V2MoCo9 (space group P-3m1) by HISS => V/N 10.4 Å3/atom
cubic iron germanide Fe3Ge (space group No. 225) by r2SCAN (remark: doubtful) => V/N 11.9 Å3/atom; vs lab value: Fe3Ge (P63/mmc): volume 12.21 Å³/atom (diffraction)
α-N (space group Pa-3), at 1.5 GPa by r²SCAN+D3(BJ) => V/N 17.0 Å3/atom
tetragonal La-Sc-Os compound LaScOs (space group No. 129) by HSE06 => V/N 23.3 Å3/atom
rhombohedral calcium gold phosphide CaAu4P2 (space group No. 166) by MACE-MPA-0 (machine-learned potential) => V/N 19.4 Å3/atom
L21 AlCu2Ti, uniaxial [110] strain of -3% by HSE06 => V/N 13.4 Å3/atom; vs lab value: unstrained AlCu2Ti (Fm-3m): volume 13.66 Å³/atom (diffraction)
tetragonal beryllium lead antimonide BePbSb2 (space group No. 122), +1% biaxial strain parallel to (100) by AM05 => V/N 29.3 Å3/atom
Hg6Se5S (space group C2) by r²SCAN+D3(BJ) => V/N 26.0 Å3/atom
trigonal Ba-Mg-Pd-Zn compound BaMgPd2Zn2 (space group No. 164), -0.5% biaxial strain parallel to (11-20) by r²SCAN+SOC => V/N 21.4 Å3/atom
alpha-V2O5 (space group No. 59) by PBEsol => V/N 12.7 Å3/atom; vs lab value: volume 12.80 Å³/atom (292 K, diffraction)
rhombohedral Y-Ti-Al compound YTi3Al8 (space group No. 160) by PBEsol => V/N 16.8 Å3/atom
hexagonal Ba-Pd compound BaPd (space group No. 194) by PBEsol => V/N 29.6 Å3/atom